r2SCAN predicts that Sr₅Se₄Te in I4/m has a calculated smallest valence-to-conduction band gap at the same k-point of 2.849 eV. rMS-RPBEl predicts that Cd₃MgSeTe₃ in P3m1 (uniaxial [11-20] strain of +1.5%) has a calculated smallest valence-to-conduction band gap at the same k-point of 0.829 eV. HSE06 gives Mg₃Cd₃Se₅Te in P3m1 a calculated smallest valence-to-conduction band gap at the same k-point of 1.798 eV. HSE06 predicts that CaKCsBrI₃ in Imm2 (in the unit cell of CsRbCaBrI₃) has a calculated smallest valence-to-conduction band gap at the same k-point of 4.782 eV. HSE06 gives PbCs₂BrI₃ in Immm ((001) biaxial strain, ε = +1.6%) a calculated smallest valence-to-conduction band gap at the same k-point of 2.553 eV. r2SCAN+D3(BJ) gives GaAl3P3Sb in Cm a calculated smallest valence-to-conduction band gap at the same k-point of 0.669 eV. evGW0@r2SCAN gives Al₂Se₅ in I4/m (under uniaxial strain of +2% in the [100] direction, other dimensions fixed) a calculated smallest valence-to-conduction band gap at the same k-point of 2.884 eV. HSEsol predicts that AlB₂P₃ in P3m1 (under uniaxial strain of +1.5% in the [0001] direction, other dimensions fixed) has a calculated smallest valence-to-conduction band gap at the same k-point of 2.146 eV. PBE0 gives Zn₃BeS₄ in R3m (uniaxial [1-100] strain of +1.6%) a calculated smallest valence-to-conduction band gap at the same k-point of 4.440 eV. M05-2X gives Al₄InP₅ in R3m ((0001) biaxial strain, ε = +1%) a calculated smallest valence-to-conduction band gap at the same k-point of 4.919 eV. When unstrained Se (P3221) is measured, the smallest direct gap is 1.95 eV (at an unstated temperature). r2SCAN+D3(BJ) predicts that t-elemental selenium (uniaxial [0001] strain of +3%) has a calculated smallest valence-to-conduction band gap at the same k-point of 0.888 eV. optB86b-vdW predicts that SnPb₃Te₄ in R-3m has a calculated smallest valence-to-conduction band gap at the same k-point of 0.592 eV. LDA gives NaZnAsO₄ (sodium zinc arsenate) in I-4 (remark: doubtful: it relaxed to a cell whose proportions differ from the given one's by over 8%) a calculated smallest valence-to-conduction band gap at the same k-point of 3.230 eV. LDA gives MgLuNO in P4/mmm ((110) biaxial strain, ε = +2%) a calculated smallest valence-to-conduction band gap at the same k-point of 0.726 eV. GW (G₀W₀@r2SCAN) predicts that BaC₂N₂Se₂ in C2/c has a calculated smallest valence-to-conduction band gap at the same k-point of 5.973 eV. PBEsol gives CdCN2 in R-3m (+0.5% biaxial strain in the (0001) plane) a calculated smallest valence-to-conduction band gap at the same k-point of 2.364 eV. r2SCAN+rVV10 gives NaNCO in R3m a calculated smallest valence-to-conduction band gap at the same k-point of 5.123 eV. HSE06 predicts that AgPN₂ in I-42d (pressure: 8 GPa) has a calculated smallest valence-to-conduction band gap at the same k-point of 4.378 eV. rVV10 predicts that PtTeBr₂ in P2₁/m has a calculated smallest valence-to-conduction band gap at the same k-point of 1.144 eV. ωB97X gives LT-PtTiGe (pressure: 12 GPa) a calculated smallest valence-to-conduction band gap at the same k-point of 7.016 eV. BLYP+D3 predicts that AlGaCu₂O₄ in Pmma has a calculated smallest valence-to-conduction band gap at the same k-point of 1.302 eV. HSE06 predicts that Li2Sr2PSb in P-6m2 (on the lattice of Li2Sr2PAs) has a calculated smallest valence-to-conduction band gap at the same k-point of 1.635 eV. GW (G₀W₀@r2SCAN) gives Cd₂BeTe₃ in P3m1 a calculated smallest valence-to-conduction band gap at the same k-point of 2.087 eV. In the lab, unstrained SiC (cubic, F-43m) shows a smallest direct gap of 6.0 eV (300 K). GFN1-xTB (tight binding) predicts that wurtzite carborundum ((11-20) biaxial strain, ε = +1.6%) has a calculated smallest valence-to-conduction band gap at the same k-point of 4.036 eV. GW (G₀W₀@r2SCAN) gives AlGaN₂ in R3m (pressure: 6 GPa) a calculated smallest valence-to-conduction band gap at the same k-point of 4.617 eV. As measured, Al2GaN3 (alloy, P63mc) has a band gap of 4.87 eV (film, optical transmittance and reflectance). HSE06 gives Al₂GaN₃ in P3m1 ((0001) biaxial strain, ε = +1%) a calculated smallest valence-to-conduction band gap at the same k-point of 4.257 eV. HSE06 gives Cd₂Ge₂AsP₂Sb in C2 a calculated smallest valence-to-conduction band gap at the same k-point of 0.835 eV. DD-RSH-CAM predicts that K2CaCl4 in C2/m has a calculated smallest valence-to-conduction band gap at the same k-point of 8.763 eV. TASK predicts that As₂S₂Se in R-3m (in the unit cell of Sb₂S₂Se) has a calculated smallest valence-to-conduction band gap at the same k-point of 1.183 eV. GW (G₀W₀@HSE06) predicts that AlNbO₄ (aluminium niobate) in F-43m has a calculated smallest valence-to-conduction band gap at the same k-point of 7.728 eV. rSCAN predicts that AlBP₂ in P3m1 (pressure: 1.5 GPa) has a calculated smallest valence-to-conduction band gap at the same k-point of 1.612 eV. Measurements on unstrained Ga2O3 (β, C2/m) find a smallest direct gap of 4.9 eV (ARPES). evGW0@PBEsol gives Rh2O3(II)-type gallia (uniaxial [001] strain of +1%) a calculated smallest valence-to-conduction band gap at the same k-point of 4.618 eV.